First-principles data

1. Ge5Si3 (Cm), ε_biax = -1% in the (010) plane: HSE06 atomic volume 21 Å^3/atom
2. Mg3ZnO4 (Pmmm): HSE06 atomic volume 9 Å^3/atom
3. InTaO4 (Pnc2): PBEsol atomic volume 12 Å^3/atom [observed: InTaO4 (P2/c): volume = 11.98 Å³/atom (diffraction)]
4. AgCuAl2 (Cmme): PET-MAD-S 1.6 (machine-learned potential) atomic volume 15 Å^3/atom
5. Ca2Mn2Rh2AsP3 (C2): r²SCAN+rVV10 atomic volume 16 Å^3/atom
6. CsAsSTe (R3m): r²SCAN atomic volume 31 Å^3/atom
7. InAu2AsTe4 (P1): PBEsol atomic volume 30 Å^3/atom
8. Ni4AgSb (C2/m): PBEsol atomic volume 13 Å^3/atom
9. In3AlNP3 (Cm): LDA atomic volume 21 Å^3/atom
10. TiIr4Al3 (I4/mmm): HSE06 (remark: doubtful: it relaxed to a cell whose proportions differ from the given one's by over 8%) atomic volume 14 Å^3/atom
11. O (Cmcm), pressurized to 6 GPa: vdW-DF-cx atomic volume 10 Å^3/atom
12. AlBN2 (Pm), +3.6% biaxial strain in the (100) plane: rev-vdW-DF2 atomic volume 10 Å^3/atom
13. Mg4RhPd2Au (R-3m), [0001] axis strained uniaxially by +2%: HSE06 atomic volume 16 Å^3/atom
14. 27R-SiC: GFN1-xTB (tight binding) atomic volume 11 Å^3/atom [observed: volume = 10.34 Å³/atom (27-layer polytype, diffraction)]
15. CaAgCdSi2 (I-4m2): MACE-MPA-0 (machine-learned potential) atomic volume 20 Å^3/atom
16. TaAu2Ga (Cmmm): HSE06 atomic volume 17 Å^3/atom
17. Sc4BiSb3 (Cmmm): r²SCAN atomic volume 26 Å^3/atom
18. In3Ga2Bi2 (C2/m): PBEsol atomic volume 26 Å^3/atom
19. tetradymite-type Bi2Te2Se, [1-100] axis strained uniaxially by +3%: optB86b-vdW atomic volume 33 Å^3/atom
20. InGa2Al3As4BiSb (Cm): r²SCAN atomic volume 26 Å^3/atom
21. SrAs2 (P21/m): r²SCAN atomic volume 26 Å^3/atom
22. AuSnIn2 (Pm): r²SCAN atomic volume 25 Å^3/atom
23. YWN3 (Cmcm): LDA atomic volume 13 Å^3/atom
24. Si2CGe (Pmm2), -0.75% uniaxial strain along [010]: PBEsol atomic volume 15 Å^3/atom
25. Li4OI2 (I4/mmm): r²SCAN atomic volume 19 Å^3/atom
26. LiGaSSe (I212121): HSE06 atomic volume 22 Å^3/atom
27. NbV2Si6 (C222): r²SCAN atomic volume 13 Å^3/atom
28. BaSi2 (P6/mmm), ε_biax = -1% in the (11-20) plane: SevenNet-0 (machine-learned potential) atomic volume 26 Å^3/atom [observed: unstrained BaSi2 (P6/mmm): volume = 26.87 Å³/atom (diffraction)]
29. LaY3Ag2 (P4/mmm): AM05 atomic volume 26 Å^3/atom
30. Rb2PdH2 (I4/mmm): PBEsol atomic volume 23 Å^3/atom
31. KAlSbH (R3m), ε_biax = -2% in the (0001) plane: vdW-DF3-opt1 atomic volume 24 Å^3/atom
32. FeCoAl2 (Fm-3m), pressurized to 15 GPa: PBEsol atomic volume 11 Å^3/atom